Computed values

formula & symmetry & case & theory & remark & result & expt. \\
\hline
zircon-type AsO4Sc & - & - & diffusion Monte Carlo on cohesion (with LDA's fixed nodes, against r2SCAN) & - & DMC correction to the cohesive energy 0.08 eV atom⁻¹ & - \\
SrSm2Al2O7 & I4/mmm & - & r²SCAN & 4f moments left out & total magnetic moment per atom 0.0 μB/atom & - \\
MoSi2-type Ti2Zn & - & (001) facet & r²SCAN & - & surface formation energy 1.8 J/m2 & - \\
CuFeO5P & Pnma & - & r2SCAN+U & - & ρ_calc 4.41 g/cm³; formation energy ΔEcp relative to the most competing phases -14 meV atom⁻¹ & - \\
Cu3Ho2RbS5 & Cmcm & - & r2SCAN+rVV10 & 4f moments left out & total magnetic moment per atom 0.0 μB/atom & - \\
NiPd & R-3m & - & r²SCAN & - & total magnetic moment per atom 0.6 μB/atom & - \\
MnFe2B4 & Immm & - & r2SCAN+rVV10 & - & volume per atom 8 Å³/atom & - \\
AlNi12Pt3 & P4/mmm & - & r²SCAN & - & volume per atom 12 Å³/atom & - \\
HfNb2Mo & Immm & (112) surface & r²SCAN & - & WF 4.5 eV & - \\
MnPt & P4/mmm & - & r²SCAN & - & volume per atom 15 Å³/atom & volume = 14.66 Å³/atom (diffraction) \\
H6K2LiMn & P-3m1 & - & r²SCAN & - & H2 release energy 0.54 eV per molecule; mass loss as H2 in the first decomposition step 2.07 % & - \\
BiLaSn & P4/nmm & (001) facet & r2SCAN+rVV10 & - & surface formation energy 0.6 J/m2 & - \\
rock-salt ScP & Fm-3m & - & r²SCAN & - & total magnetic moment per atom 0.0 μB/atom & - \\
CaC2 & I4/mmm & - & r²SCAN & - & total magnetic moment per atom 0.0 μB/atom & - \\
spinel CdIn2O4 & Fd-3m & - & r²SCAN & - & total magnetic moment per atom 0.0 μB/atom & - \\
ThMo2Si2C & P4/mmm & (001) surface & r²SCAN & - & WF 3.0 eV & - \\